Computed values

Compound; Space group; System; Functional; Result; expt.
CoSb6Te2; P-62m; at 3 GPa; LDA; volume 24 Å³ per atom; -
BaPbZr2O6; Amm2; at a pressure of 12 GPa; PBEsol; calculated smallest direct gap 3.816 eV; -
HgZnS2; P3m1; -; Stillinger-Weber (force field); "shear modulus (Hill average) 28.10 GPa; Young's modulus (Hill average) 76.08 GPa; elastic constant C11 130.3 GPa; elastic constant C12 67.38 GPa; elastic constant C13 63.94 GPa; elastic constant C33 130.2 GPa"; -
NdTaO4; P2/c; +2% equibiaxial strain in (010), other strain components zero; PBEsol; magnetic moment 0.5 μB per atom; -
rock-salt YN; -; -4.5% axial strain in the [110] direction; PBEsol; "energy relative to the unstrained cell 29.92 meV/atom; uniaxial stress, positive in tension -15.07 GPa"; -
NbAs; I4_1md; -; r2SCAN; bulk modulus 172 GPa; bulk modulus = 180 GPa (tetragonal, high-pressure XRD)
ordered Mg0.5Zn0.5O; Ima2; -; rigid-ion Morse (force field); energy relative to the P-4m2 order 0.396 meV/atom; -
CaCeFe2O6; R32; at 8 GPa; PBEsol; "lattice constant a 5.309 Å; lattice constant c 12.50 Å; density 6.334 g/cm³; mean distance to the nearest neighbour 1.966 Å; shortest distance from O to its first shell of neighbours 1.882 Å; longest distance from O to its first shell of neighbours 1.901 Å"; -
B20 CoGe; P213; -; PBEsol; bulk modulus 188 GPa; -
Cs2CdSe2O6; R-3m; under biaxial strain of -0.75% in the (10-10) plane; PET-OMat-S (machine-learned potential); volume 20 Å³ per atom; unstrained Cs2CdSe2O6 (R-3m): volume = 18.52 Å³/atom (298 K, diffraction)
ZrNbCN; R3m; -; LDA; volume 11 Å³ per atom; -
BAlN2; P-4m2; under biaxial strain of -1.5% in the (001) plane; GW (G0W0@PBEsol); calculated band gap 4.6 eV; -